Simulation summary

Formula & Space group & Case & Functional & Remark & Result & measured \\
\hline
tetragonal BaGeK2O4 & I-4 & - & WC & - & formation energy from the elements -1.99 eV per atom & - \\
trigonal HgMnS2 & P3m1 & - & MACE-MPA-0 (machine-learned potential) & not the ground state & single-crystal elastic constant C44 11.36 GPa & - \\
rocksalt tin antimonide & Fm-3m & - & MACE-MPA-0 (machine-learned potential) & - & formation energy from the elements 0.00 eV per atom & - \\
chalcopyrite CGSe & - & (001) in-plane biaxial strain of -1.2% & r2SCAN & - & strain perpendicular to the (001) plane 1.389 % & - \\
cubic Ag2Y & Fd-3m & keeping the Li2Y lattice & LDA & - & Hill-averaged Poisson ratio 0.401; longitudinal wave velocity of the polycrystalline aggregate 3.178 km/s; isotropic aggregate VS 1.290 km/s; elastic-constant Debye temperature TD 155.7 K & - \\
TaNbCN & R-3m & R-3m order with 12% unlike pairs & r2SCAN & doubtful: it includes the strain energy of another functional's geometry & energy difference ΔE with respect to the R-3m arrangement having 25% dissimilar-atom pairs 1.862 meV atom⁻¹ & - \\
rhombohedral Hf7O16Sr2 & R-3 & (0001) in-plane biaxial strain of -0.75% & MACE-MPA-0 (machine-learned potential) & - & V/N 12.6 Å³ per atom & - \\
hexagonal AlInS3 & P6_3/mmc & - & PBE & doubtful & direction-averaged hole mass mh (harmonic mean) 0.750 mₑ & - \\
B20 cobalt monogermanide & P2_13 & at 6 gigapascals & r2SCAN & - & lattice constant a 4.532 angstrom; density 9.391 g/cm^3; ⟨dNN⟩ 2.347 angstrom; shortest Co–X distance (X in the first shell) 2.347 angstrom; largest Co–ligand distance in the first coordination shell 2.781 angstrom; volume strain εV -3.055 % & CoGe (Ni3Sn4 type, C2/m) at ambient pressure: density 8.24 g/cm³ (pycnometric); CoGe (cubic B20 (FeSi type), P213) at ambient pressure: a = 4.637 Å (powder, earlier published value) \\
hexagonal trilithium antimonide & - & - & r2SCAN & - & V/N 19.7 Å³ per atom & volume 19.88 Å³/atom (diffraction) \\
hexagonal NbTe4W & P-6m2 & +1.2% [1-100] uniaxial strain & rev-vdW-DF2 & - & V/N 26.1 Å³ per atom & - \\
orthorhombic FGaMnO5Sr2 & Pmmm & shear strain of +1.5% between the [100] and [001] directions & r2SCAN & not the ground state & net magnetization 0.30 μ_B/atom & - \\